{"formula": "monoclinic B₅Mg", "sg": "C2/m, #12", "xc": "r²SCAN", "volume [Å³ per atom]": 9.6}
{"formula": "tetragonal GeHg₂Se₄", "sg": "I4̄, #82", "xc": "r²SCAN+rVV10", "volume [Å³ per atom]": 26.4, "experimental value": "volume = 25.87 Å³/atom (150 K, diffraction)"}
{"formula": "orthorhombic ClCsF₃RbSn", "sg": "Pnma, #62", "xc": "r²SCAN+rVV10", "volume [Å³ per atom]": 23.7}
{"formula": "orthorhombic F₄Li₂Sn", "sg": "Immm, #71", "xc": "r²SCAN+rVV10", "volume [Å³ per atom]": 13.0}
{"formula": "orthorhombic AsNbV", "sg": "Pnma, #62", "xc": "r²SCAN", "volume [Å³ per atom]": 15.2}
{"formula": "GaSiAs", "sg": "P3m1", "xc": "r²SCAN", "volume [Å³ per atom]": 21.9}
{"formula": "SrSn2Cl6", "sg": "P212121", "xc": "r²SCAN+rVV10", "volume [Å³ per atom]": 25.7}
{"formula": "tetragonal P₂Pd₂Sr", "sg": "P4/mmm, #123", "xc": "r²SCAN", "volume [Å³ per atom]": 17.9, "experimental value": "P2Pd2Sr (I4/mmm): volume = 17.48 Å³/atom (diffraction)"}
{"formula": "monoclinic Cs₂LiPS₄", "sg": "C2/c, #15", "xc": "r²SCAN", "volume [Å³ per atom]": 31.1}
{"formula": "rhombohedral HNa₃S", "sg": "R3̄c, #167", "xc": "rev-vdW-DF2", "volume [Å³ per atom]": 17.5}
{"formula": "orthorhombic Zn(CN)(NH₂)", "sg": "Pmc2₁, #26", "xc": "r²SCAN+rVV10", "volume [Å³ per atom]": 11.4}
{"formula": "PdBeSi", "sg": "F-43m", "xc": "r²SCAN", "volume [Å³ per atom]": 14.2}
{"formula": "monoclinic NaOTl", "sg": "C2/m, #12", "xc": "r²SCAN+rVV10", "volume [Å³ per atom]": 18.4}
{"formula": "orthorhombic Be₂Ir₃Ni", "sg": "Cmcm, #63", "xc": "r²SCAN", "volume [Å³ per atom]": 11.4}
{"formula": "rhombohedral CoGe₂La", "sg": "R3̄m, #166", "xc": "r²SCAN", "volume [Å³ per atom]": 19.3}
{"formula": "triclinic Ge₂HSi", "sg": "P1̄, #2", "xc": "r²SCAN+rVV10", "volume [Å³ per atom]": 18.0}